Formula & Symmetry & System & Method & Remark & Result & experimental value \\
\hline
Hf$_2$CSi & P6$_3$/mmc, No. 194 & - & DFT-HSE06 & - & bulk modulus 172 GPa & - \\
Zr$_2$Pt$_2$GaBi & I$\bar{4}$2d, No. 122 & - & PET-OMat-S (machine-learned potential) & - & volume 21.7 Å³/atom & - \\
Sc$_2$InN$_3$ & P$\bar{3}$m1, No. 164 & -1.2% biaxial strain in the (0001) plane & TM & - & calculated smallest direct gap 2.094 eV & - \\
Mg4ZnO5 & R3m & - & DFT-HSE06 & - & calculated smallest direct gap 3.850 eV & - \\
Pd$_5$In & R32, No. 155 & - & DFT-HSE06 & - & density of states within about 0.2 eV of the Fermi level 0.407 states/eV per atom & - \\
NaNCO & R-3 & at 4 GPa & DFT-r2SCAN & - & lowest optical phonon at the zone centre (negative if imaginary) 48.19 cm⁻¹; mean electronic relative permittivity 2.208; long-wavelength refractive index (mean over directions) 1.486; birefringence (extraordinary less ordinary index) 0.285 & - \\
YScSe$_2$ & R$\bar{3}$m, No. 166 & - & MS-B86bl & - & formation energy -1.67 eV/atom & - \\
AlBNP & Pmc2$_1$, No. 26 & +1% biaxial strain in the (001) plane & PET-OMat-S (machine-learned potential) & - & energy relative to the unstrained cell 2.350 meV/atom; mean in-plane stress, positive in tension 3.144 GPa & - \\
MgZn$_2$In$_2$O$_6$ & R3m, No. 160 & - & DFT-r2SCAN & - & static dielectric constant 12.1 & - \\
Bi2O2Se & I4/mmm & +3% biaxial strain in the (110) plane, other dimensions held & WC & - & energy relative to the unstrained cell 18.55 meV/atom; mean in-plane stress, positive in tension 5.160 GPa & - \\
D022 VNi3 & I4/mmm & - & DFT-r2SCAN & - & volume 10.9 Å³/atom & volume = 11.14 Å³/atom (diffraction) \\
Cu$_2$Al$_2$Te$_3$Se & C2, No. 5 & - & HISS & - & hole mass (harmonic mean over directions) 0.356 m_e; highest zone-centre vibration of the computed cell 353.7 cm⁻¹ & - \\
YAgOTe & R$\bar{3}$m, No. 166 & - & DFT-PBEsol & - & bulk modulus 87 GPa & - \\
Sn$_2$GaO & R3m, No. 160 & - & MACE-MPA-0 (machine-learned potential) & - & volume 21.4 Å³/atom & - \\
NaLiAgP & F-43m & - & DFT-PBEsol & without LO-TO splitting & highest zone-center phonon 289 cm-1 & - \\
TaNi$_6$Sn & P4/mmm, No. 123 & -2% biaxial strain in the (110) plane & EV93 & - & density of states within about 0.2 eV of the Fermi level 0.553 states/eV per atom & - \\